Task: estimate the r2SCAN result for As$_{2}$Sc$_{3}$Se (Immm).
Answer: real relative permittivity (n² − k²) at 633 nm 8.0 and imaginary relative permittivity (2nk) at 633 nm 7.7

Task: estimate the r2SCAN result for Ga$_{13}$Zn$_{3}$ (Cm).
Answer: bare plasma frequency ω$_{pl}$ 8.28 eV, v$_{F}$,rms 11.1 ×10⁵ m/s, product of resistivity and mean free path 8.52 ×10⁻¹⁶ Ω m², minimum plasma energy ħω_p 8.03 eV, maximum plasma energy ħω_p 8.54 eV and electrical resistivity times electron mean free path (ρ·λ) for transport along the best axis 7.94 ×10⁻¹⁶ Ω m²

Task: estimate the r2SCAN result for Co$_{5}$Pt (Cmmm).
Answer: DOS at the Fermi level (SOC included) 0.68 per eV per atom and cohesive energy per atom with spin-orbit coupling (SOC) 4.75 eV/atom

Task: estimate the r2SCAN+rVV10 result for BaAuBi (I41md).
Answer: abs. cross section per particle volume (small sphere in water, 400–700 nm) 18 μm²/μm³ and abs. cross section per particle volume (small sphere in water, 700–1350 nm) 3.2 μm²/μm³

Q: What does r2SCAN give for BaGa2Al2 (I4/mmm)?
A: The lightness (L*) is 82, the colour parameter a* is -1, the b* (CIELAB color) is 1 and the C* value in CIELAB color space is 1.

Q: What does r2SCAN give for Pd3Cu4Ag (I4/mmm)?
A: The computed energy band gap is 0.00 eV.

Task: estimate the r2SCAN+rVV10 result for BeCl$_{6}$Na$_{2}$Sn (R3).
Answer: E above hull 71 meV atom⁻¹, atomization energy per atom 3.42 eV/atom, density ρ 2.53 g/cm³ and formation energy E$_{f}$ calculated with spin–orbit coupling (SOC) -1.672 eV/atom

Q: What does r2SCAN shifted to the HSE06 gap give for Na$_{3}$S$_{8}$Tm$_{3}$Zr (R$\bar{3}$m)?
A: The ordinary index n$_{o}$ at 589 nm (E ⊥ c) is 2.50 and the refractive index for 589 nm light polarised parallel to the c-axis is 2.28.

Q: What does r2SCAN give for Bi$_{2}$O$_{6}$Ra (P$\bar{3}$1m)?
A: The formation enthalpy is -1.47 eV/atom.

Task: estimate the r2SCAN result for MgNi$_{4}$Sn$_{3}$Y$_{2}$ (P$\bar{4}$m2).
Answer: average Bader volume of Y 16.7 Å3, average Bader volume of Mg 6.5 Å3, average Bader volume of Ni 19.0 Å3 and average Bader volume of Sn 24.2 Å3

Task: estimate the r2SCAN+U result for CuMoO$_{4}$ (P2/c).
Answer: atomic volume 10.9 Å^3/atom
When CuMoO4 (P-1) is measured, the volume is 12.68 Å³/atom (diffraction).

Q: What does r2SCAN+U give for Cl$_{4}$CuLiMn (Imma)?
A: The magnitude of e²qQ/h at the Cu site is 7.90 MHz, the highest Cu NQR frequency is 4.22 MHz, the principal component of the electric field gradient at the manganese site is -1.79 ×10²¹ V/m², the manganese electric field gradient (EFG) asymmetry parameter is 0.20, the magnitude of e²qQ/h at the Mn site is 14.3 MHz and the highest Mn NQR frequency is 4.24 MHz.